crystal, symmetry, system, functional, result, observed
BiMgK, P4/nmm, -, HSE, atomic volume 31.6 A^3/atom, -
tantalum dioxyfluoride, Pmma, -, r²SCAN, electronic part of the relative permittivity (ε_el) 3.82, -
Al2ZnAs4, P2_1, "temperature: 300, bands: hse06, carriers: holes, doping: 19", phonons at Γ and the response to a field (r2SCAN), DC dielectric constant specified in the AMSET settings 11.5; effective PO phonon energy ħω_PO 34 meV, -
VLi5OF5, P4/mmm, -, r2SCAN+U, ρ_calc 3.14 g cm⁻³; energy above the convex hull of competing phases 53 meV atom⁻¹, -
Tl3MoO3F3, R3, -, DD-r2SCANH with spin-orbit coupling, theoretical bandgap 4.79 eV, -
Rb2Pd3Te4, Fddd, -, r²SCAN, average sound velocity v_m 1.27 km/s; longitudinal sound velocity along the fastest direction 2.60 km/s; minimum acoustic velocity v_min over all propagation directions 0.98 km/s; longitudinal acoustic impedance of the polycrystalline aggregate 12.7 MRayl; amorphous limit of the lattice thermal conductivity at 300 K from the Cahill model 0.25 W m-1 K-1, -
Ag3GaBr4, Pm-3m, -, r2SCAN+rVV10, formation energy per atom -0.41 eV per atom, -
LuOsB4, Cmmm, -, r²SCAN, ρ_calc 11.43 g cm⁻³; energy above the convex hull of competing phases 7 meV atom⁻¹; cohesion energy 6.83 eV per atom; total density of states (TDOS) at E_F 0.16 per eV per atom, -
silver thioantimonite, P2_1/c, -, r²SCAN, heavier-carrier mean m* 1.39 m₀; heavier-to-lighter carrier mean effective mass ratio 2.27, -
strontium monohydride, P-3m1, -, r²SCAN, atomic volume 26.0 A^3/atom, -
Lu2Te, R-3m, -, r2SCAN+rVV10, maximum magnetic moment on an individual atom 0.07 Bohr magnetons; magnetization 0.05 T; unsigned degree of spin polarisation at E_F 6 %, -
Nb3KO7, Pmmm, -, GGA-PBEsol, magnetization M 0.00 μB/atom, -
YRh2Zn3, Pmma, -, GGA-PBEsol, lowest optical phonon frequency at Γ -39 cm^-1; ω_max(Γ) without LO-TO splitting 289 cm^-1, -
Sn2Na3Cl7, P1, -, r2SCAN+rVV10, formation energy per atom -1.64 eV per atom, -
CdZr5P4, P-3m1, -, r²SCAN, magnetization M 0.00 μB/atom, -
Cr3TiN4, Pm-3m, -, r²SCAN, shear modulus of elasticity 193.5 GPa; Young's modulus of elasticity 469 GPa, -
lead hafnate, P4/mbm, -, HSE, formation energy per atom -2.55 eV per atom, -
Hf2Nb3Ag, P4/mmm, -, r²SCAN, theoretical bandgap 0.00 eV, -
GaMnNi2, I4/mmm, -, r²SCAN, ρ_calc 8.38 g cm⁻³; energy above the convex hull of competing phases -38 meV atom⁻¹; cohesion energy 4.23 eV per atom; total density of states (TDOS) at E_F 0.35 per eV per atom, "GaMnNi2 (L2_1, Fm-3m): density 8.22 g/cm³ (single crystal, X-ray density from cell with a = 5.805 A, X-ray diffraction)"
LiThB, P-62m, -, GGA-PBE, formation energy per atom 0.06 eV per atom, -
HgSbF3, R3m, -, optB86b-vdW, formation energy per atom -1.81 eV per atom, -
CuRbTe, Pmma, -, a constant relaxation time in r2SCAN with spin-orbit coupling, CRTA Seebeck coefficient α at an n-type carrier density of 10²⁰ cm⁻³ and 600 K -122 μV/K; Seebeck coefficient at 600 K and a hole concentration of 10²⁰ cm⁻³ in the constant relaxation time approximation 248 μV/K, -
rhombohedral perovskite LAO, -, -, r2SCAN with independent particles and HSE06's gap, V_d 45.8, -
CaNaSb, P6_3/mmc, -, r2SCAN+rVV10, formation energy per atom -0.94 eV per atom, -
Co2MnB4, Immm, -, r²SCAN, ρ_calc 6.69 g cm⁻³; energy above the convex hull of competing phases 33 meV atom⁻¹; cohesion energy 5.63 eV per atom; total density of states (TDOS) at E_F 0.30 per eV per atom, -
Sn2Cu4Ca, I4/mcm, -, r²SCAN, theoretical bandgap 0.00 eV, -
SnNiTh, F-43m, -, r²SCAN, "κ_L anisotropy (max/min) at 300 K from the r²SCAN phonon BTE 1.00; lowest directional κ_L at 300 K (r2SCAN, phonon BTE) 6.50 W m-1 K-1; r2SCAN Boltzmann-equation mean phonon linewidth relative to frequency at 300 K 1.2 %; maximum directional lattice thermal conductivity at 300 K from the Boltzmann transport equation with r2SCAN 6.50 W m-1 K-1; MFP below which phonons contribute 50% of κ_lat at 300 K (r²SCAN, BTE) 28.5 nm; average LTC at 300 K excluding isotope scattering, from r2SCAN Boltzmann transport calculations 6.59 W m-1 K-1", -
potassium tetratungstate, P6, -, r²SCAN, atomic volume 14.5 A^3/atom, -
Ni3Sn-type lanthanum trialuminide, P6_3/mmc, -, r²SCAN, formation energy per atom -0.48 eV per atom, "formation enthalpy -176 kJ/mol (powder, direct calorimetry)"
anti-PbO-type cobalt(II) selenide, -, -, r²SCAN, magnetization M 0.00 μB/atom, -
In2Cd2YLa, P3m1, -, GGA-PBEsol, ρ_calc 7.39 g cm⁻³; total density of states (TDOS) at E_F 0.17 per eV per atom, -
CaGeTe2, R-3m, -, r2SCAN+rVV10, formation energy per atom -0.90 eV per atom, -